First-principles data

Neutral silicon on the sulfur site in AuCu<sub>2</sub>S<sub>4</sub>Si [#121] (32-atom cell, from the pure elements) was studied in HSE06 hybrid DFT (remark: doubtful: it includes the strain energy of another functional's geometry), where its ΔE<sub>f</sub> equals 1.6 eV.

When CaIrO3 (post-perovskite, Cmcm) is measured, the band gap is 0.34 eV (resistivity). CaIrO<sub>3</sub> [#62] was studied in HISS, where its theoretical band gap E<sub>g</sub> equals 0.0 eV.